First-principles data

| compound | symmetry | system | measured | method | remark | result |
|---|---|---|---|---|---|---|
| Cu4LiTh | Cmmm | - | - | r2SCAN | - | bulk modulus K 98 GPa |
| InS | P-3m1 | - | - | r2SCAN+rVV10 | - | shear modulus 17 GPa; Young's modulus E 43 GPa |
| δ-lithium aluminium oxide | - | - | - | HSE06 | - | theoretical energy gap 8.2 eV |
| Bi2S3 (bismuth sulphide) | R-3m | - | Bi2S3 (Pnma): volume 25.36 Å³/atom (diffraction) | HSE06+D3 | - | cell volume per atom 27 A^3/atom |
| BiLiPt | P63/mmc | (11-24) surface plane | - | r2SCAN+rVV10 | - | work function 4.1 eV |
| Hg3GaF6 | R-3m | - | - | HSE06 | - | theoretical direct band gap 2.64 eV |
| BaLi2Sb2Sr | P-3m1 | (0001) surface plane | - | r2SCAN | - | surface formation energy 0.7 J/m^2 |
| BaFeLaO5Zn | P4mm | ion: H, by: interstitial, directions: 1 | - | HSE06 (on a learned potential's structures, which DFT didn't relax again where its forces were small, with any size correction from that potential's own relaxations, and in HSE06's lattice) | - | HSE06 migration barrier of interstitial H along the lowest-energy path 0.19 eV |
| Ba3(AsO4)2 (tribarium diarsenate) | R-3m | - | - | r2SCAN's harmonic phonons, and in part a learned potential's expansion of a structure that it relaxed and DFT didn't | - | band gap shift due to zero-point motion, with phonons from r2SCAN -666 meV; band gap renormalization at room temperature relative to the static lattice (r2SCAN phonons) -1073 meV; rate of band-gap change with temperature around 300 K, using r2SCAN lattice dynamics -2.043 meV/K |
| As2Sr4Te | I-42d | - | - | r2SCAN+rVV10 | - | heat of formation -1.6 eV per atom |
| Ba2O8Pt3 | R-3m | - | - | r2SCAN | - | density 8.10 g/cm3; energy relative to competing phases 60 meV atom⁻¹; E_coh 4.79 eV per atom |
| HSTa2 | P4/nmm | - | - | r2SCAN+rVV10 | - | cell volume per atom 13 A^3/atom |
| Ba2Ca2CsH5S6Sr4 | I4/mmm | - | - | r2SCAN | - | heat of formation -1.7 eV per atom |
| O6Pb3Ti | Cc | - | - | r2SCAN+rVV10 | - | heat of formation -1.8 eV per atom |
| O3ScV | Ibca | Vac_Sc^0 defect, Sc-rich chemical potentials | - | r2SCAN | - | formation energy 6.9 eV |
| BiHf8O32Zr7 | P1 | - | - | r2SCAN | - | heat of formation -3.6 eV per atom |
| Y2ZnSe4 | P63mc | - | - | r2SCAN | - | magnetization M 0.0 μB/atom |
| MgOsSi2Sr2 | P4/nmm | - | - | PBEsol | - | cell volume per atom 23 A^3/atom |
| Al8Mo11N24Re | Pmm2 | - | - | r2SCAN | - | magnetization M 0.0 μB/atom |
| Zr4BN | Cmmm | (100) surface | - | r2SCAN | - | surface formation energy 1.9 J/m^2 |
| BaScSi3 | P6/mmm | - | - | r2SCAN+rVV10 | - | heat of formation -0.4 eV per atom |
| BiAs (bismuth arsenide) | R3m | - | - | r2SCAN+rVV10 | - | density 8.46 g/cm3; energy relative to competing phases -46 meV atom⁻¹; E_coh 2.85 eV per atom; total DOS at the Fermi energy 0.02 per eV per atom |
| C40 vanadium disilicide | - | - | volume 12.82 Å³/atom (diffraction) | PBEsol | - | cell volume per atom 12 A^3/atom |
| BiLa3O6 | R-3 | (0001) surface plane | - | r2SCAN | - | electron affinity (semilocal DFT) 0.62 eV; semilocal ionisation potential IP = E_vac − EV 3.74 eV |
| Ni3Tm6Zn2 | I4/mmm | - | - | r2SCAN | - | bulk modulus K 79 GPa |
| B2S4W | P-6 | (11-22) surface plane | - | r2SCAN+rVV10 | may be polar | surface formation energy 1.2 J/m^2 |
| Lu2O2(CO3) | C2/c | - | - | r2SCAN | - | bulk modulus K 154 GPa |
| C2SbTlZr3 | P3m1 | - | - | r2SCAN | - | cell volume per atom 18 A^3/atom |
| Ir2O6Ta | P42/mnm | - | - | r2SCAN | - | magnetization M 0.1 μB/atom |
| CdCsSb | P4/nmm | - | - | r2SCAN+rVV10 | - | shear modulus 10 GPa; Young's modulus E 26 GPa |
| Ir3Li3Pt2Sn5Ti5 | I-4m2 | - | - | the study of doping limits (r2SCAN+rVV10, against HSE06's band edges) | - | EF − EV at the p-type doping limit 0.31 eV; n-type pinning energy below the CBM 0.68 eV |
| AgF8Ta | Cmmm | - | - | r2SCAN+rVV10 | - | heat of formation -2.5 eV per atom |